crystal, symmetry, system, observed, theory, remark, result
lithium tungsten oxide (Li2W2O7), P-1, (001) face, -, r²SCAN, -, ionization energy 8.54 eV
erbium iridium silicide (Er2Ir3Si), R-3m, -, -, "Meep, on r2SCAN", -, photomask dense-line image contrast 97.2 %; two-pitch best-focus delta of the mask 5.6 nm
ZB InP(311) slab, -, -, "InP (F-43m): surface energy 0.86 J/m² ((110) face, fracture surface energy)", r2SCAN+rVV10, may be polar, surface formation energy 1.03 J m⁻²
intermetallic Fe5Co3, Im-3m, -, -, r²SCAN, -, formation energy -0.18 eV per atom
Hg2CdTeSe2, I-4m2, -, -, r2SCAN+rVV10, -, V/N 30.6 Å3/atom
KScS2, R-3m, -, -, r2SCAN+rVV10, -, calculated density 2.71 g/cm³; energy relative to the most stable decomposition products -102 meV/atom; cohesion energy 4.88 eV per atom
HfSbTe, C2/m, -, -, r²SCAN, -, calculated density 9.42 g/cm³; energy relative to the most stable decomposition products 22 meV/atom; cohesion energy 4.44 eV per atom; density of states at the Fermi level 0.04 per eV per atom
lutetium magnesium sulfide (Lu2MgS4), Fd-3m, -, volume 23.44 Å³/atom (diffraction), r2SCAN0, -, V/N 23.5 Å3/atom
Ca10P6O24S, P-3, -, -, r²SCAN, -, calculated density 3.15 g/cm³; energy relative to the most stable decomposition products -19 meV/atom; cohesion energy 5.86 eV per atom
tantalum sulfide (Ta2S9), P-1, -, -, HSE06, -, calculated minimum direct energy gap 1.75 eV
Mg2Ga2Se2S3, P-3m1, -, -, G0W0 with spin-orbit coupling, -, calculated band gap 3.01 eV
γ''-Ni3Nb, -, -, Ni3Nb (δ): formation enthalpy -0.33 eV/atom, r²SCAN, -, formation energy -0.27 eV per atom
gadolinium tungsten oxide (Gd2W4O15), P21/c, -, -, r2SCAN+U, -, formation energy -2.64 eV per atom
calcium aluminum oxide (CaAl2O4), P21/m, -, -, Boltzmann equation in r2SCAN, -, "fractional contribution of intermode tunnelling to κph at T = 600 K from the phonon Boltzmann equation in r2SCAN 11.42 %; ratio of largest to smallest principal lattice thermal conductivity at 600 K from the phonon Boltzmann equation at the r²SCAN level 1.92; κ_lat along the lowest-conductivity axis (T = 600 K, BTE, r²SCAN) 5.63 W/mK; average phonon linewidth-to-frequency ratio at 600 K from the Boltzmann transport equation with r2SCAN 2.46 %; orientationally averaged κ_lat at 600 K from r2SCAN 8.06 W/mK"
copper platinum sulfide (CuPt2S4), P2/m, -, -, "r2SCAN, of the electrons alone, at long wavelengths", -, linear birefringence 1.153; optical index n 4.125
AlHf2C MAX phase(10-10) slab, P63/mmc, -, -, r²SCAN, -, work function Φ 3.89 eV
K2SnTe5, I4/mcm, -, -, r2SCAN+rVV10, -, "a-axis lattice thermal conductivity at room temperature (r2SCAN, phonon BTE) 0.55 W/mK; κL along b at room temperature (r2SCAN, phonon BTE) 0.55 W/mK; r2SCAN BTE lattice thermal conductivity along c at room temperature 1.17 W/mK; phonon mean free path at 50% cumulative lattice thermal conductivity at room temperature (BTE, r2SCAN) 14.0 nm; direction-averaged phonon thermal conductivity of the isotopically pure crystal at room temperature from the Boltzmann transport equation with r2SCAN 0.77 W/mK; fractional four-phonon contribution to the inverse lifetime of heat-carrying phonons at room temperature from Boltzmann transport theory at the r2SCAN level 11.0 %"
Hf3O3N2, Cmcm, -, -, the Bethe-Salpeter equation for an X-ray absorption spectrum (on r2SCAN's bands), -, BSE absorption cross-section at the first N K-edge peak 2.94 Mb
Cu3AsSe4, I-42m, -, -, r²SCAN, -, "r2SCAN λ⟨ω²⟩ with spin-orbit correction where applied 50 meV²; logarithmic moment ω_log of the Eliashberg spectral function at the r2SCAN level, after any spin-orbit correction 11.7 meV"
ZnBaGeSe4, Ama2, -, -, r²SCAN, -, formation energy -1.12 eV per atom
intermetallic RuGa2, Fddd, -, -, r²SCAN, -, V/N 14.0 Å3/atom
intermetallic NdCuAg, C2/m, -, -, r²SCAN, -, formation energy -0.24 eV per atom
intermetallic Sm4RhTl, F-43m, -, -, r2SCAN with the coupling to phonons, -, electronic specific heat coefficient γ calculated with r2SCAN 14.24 mJ/(mol K²)
cadmium tin oxide (Cd2SnO4), Pbam, -, -, r²SCAN, -, elastic shear modulus 53 GPa; elastic modulus (E) 142 GPa
2H-NiBaO3, P63/mmc, -, -, HSE06, -, calculated minimum direct energy gap 3.25 eV
barium calcium rhodium oxide (BaCa2RhO5), Immm, -, -, derived from displacements and Berry phases for the dielectric response (r2SCAN), -, wavenumber of the lowest infrared-active vibration 75 cm⁻¹
MnIrO4, I41md, -, -, r2SCAN+rVV10, -, magnetic moment 0.00 Bohr magnetons per atom
intermetallic Sc2CoIn8, P4/mmm, -, -, G0W0 from r2SCAN, -, "G0W0 electron lifetime at 2 eV 8.6 fs; electron IMFP at 2 eV (G0W0) 2.6 nm; electron IMFP at 5 eV (G0W0) 1.0 nm; τh at 2 eV (G₀W₀) 4.3 fs; hole λ_inel (2 eV, G₀W₀) 2.1 nm"
magnesium zirconium nitride (MgZrN2), I41/amd, -, -, "a calculation of effective masses (r2SCAN on HSE06's structure, without spin-orbit coupling)", -, splitting between the top two valence bands at the VBM 0.00 eV
Mn7SiO12, I41/acd, -, volume 10.38 Å³/atom (diffraction), "r2SCAN+U, at 300 K with vibrations", -, r2SCAN+U volume at room temperature including vibrational effects 10.64 Å3/atom
barium praseodymium nickel oxide (BaPr3Ni2O8), Amm2, -, -, "PBEsol+U, on the structure from r2SCAN+U, of the electrons alone, at long wavelengths", -, linear birefringence 1.239; optical index n 3.209
Zr2Mn3Ni, R-3m, -, -, r²SCAN, -, formation energy -0.25 eV per atom